Simulation summary

Crystal	Space group	Case	experiment	Theory	Remark	Result
WReS4	-	atomically thin sheet	-	DFT (PBE)	-	density of states within about 0.2 eV of the Fermi level 0.242 states/eV per atom
Al2NP	P3m1, trigonal	-	-	DFT (PBEsol)	-	shear modulus (Hill average) 55.95 GPa; Young's modulus (Hill average) 144.8 GPa; elastic constant C11 187.0 GPa; elastic constant C12 78.79 GPa; elastic constant C13 69.64 GPa; elastic constant C33 248.4 GPa
TiSi2O6	C2, monoclinic	under an applied pressure of 2.5 GPa	-	optB88-vdW	-	computed smallest direct gap 4.366 eV
TaWC	P3m1, trigonal	-	-	DFT (PBEsol)	without LO-TO splitting	highest zone-center phonon frequency 682 cm-1
Na3ScCl6	P21/c	-	-	DFT (PBE)	-	computed band gap 4.01 eV
ScInO3	R3c	-	-	DFT (PBE)	-	formation energy -2.52 eV/atom
Al2O3	R3m, rhombohedral	ε_biax = -3% in the (0001) plane, all other strains zero	-	rigid-ion Morse (force field)	-	lowest optical phonon at the zone centre (negative if imaginary) 192.4 cm⁻¹
Mg2SnSiN4	I-4, tetragonal	-	-	HSE06@PBE	-	computed band gap 3.23 eV
NaAgAs	P63/mmc	-	-	PET-MAD-S 1.6 (machine-learned potential)	-	bulk modulus 55 GPa
L12 ScPd3	Pm-3m, cubic	constrained to the LuPd3 lattice	-	DFT (PBE)	-	elastic constant C44 65.22 GPa; Poisson's ratio (Hill average) 0.299; longitudinal speed of sound in a polycrystal 4.439 km/s; transverse speed of sound in a polycrystal 2.377 km/s; elastic Debye temperature 306.5 K
InP	R-3m, rhombohedral	-	InP (F-43m): density 4.787 g/cm³ (300 K)	DFT (r2SCAN)	-	density 4.666 g/cm³; mean distance to the nearest neighbour 2.394 Å; lattice constant a 4.156 Å; lattice constant c 20.81 Å; shortest distance from In to another atom 2.586 Å
Sc3RuIr2P3	Amm2, orthorhombic	(010) biaxial strain, ε = -1%	-	DFT-LDA	-	volume 14.3 Å³/atom
In4S3Se3	P2/m	-1.5% biaxial strain in the (001) plane	-	optB88-vdW	-	computed band gap 0.21 eV
SnGe3Si2N8	Pm, monoclinic	-	-	PET-OMAD-S (machine-learned potential)	-	volume 12.3 Å³/atom
InGaS2	P3m1	-	-	HSE06@PBE	-	computed smallest direct gap 1.815 eV
Ni3Pt	Fm-3m	-	-	MACE-MPA-0 (machine-learned potential)	-	volume 12.3 Å³/atom
ordered Ge1.5Si1.5N4	R3, rhombohedral	+1.5% strain applied along the [0001] axis	-	PET-OMAD-S (machine-learned potential)	-	volume 10.5 Å³/atom
tetragonal PtS	-	-	optical gap 0.8 eV (300 K, direct)	GW (G₀W₀@PBE)	-	computed smallest direct gap 1.335 eV
ScBi2FeO6	R3, rhombohedral	-	-	DFT (PBE)	-	net magnetic moment 0.50 μB/atom
ilmenite-type MnTiO3	-	(0001) biaxial strain, ε = -4.5%	-	DFT (PBEsol)	-	computed smallest direct gap 0.938 eV
Au3CuSn4	P2/m, monoclinic	-	-	PET-OMat-S (machine-learned potential)	-	bulk modulus 71 GPa
vacancy-ordered double perovskite Cs2SnCl6	Fm-3m	+0.8% uniaxial strain along [001]	unstrained Cs2SnCl6 (vacancy-ordered double perovskite, Fm-3m): highest zone-centre phonon 308 cm⁻¹ (powder, Raman spectroscopy)	DFT (PBEsol)	without LO-TO splitting	highest zone-center phonon frequency 293 cm-1
ordered GaTe0.25Se0.75	P-3m1, trigonal	strained +4.5% in shear between [11-20] and [0001]	-	r2SCAN+D4	-	computed smallest direct gap 1.067 eV
TiAgGa2	Fm-3m, cubic	-	-	PET-OMat-S (machine-learned potential)	-	bulk modulus 88 GPa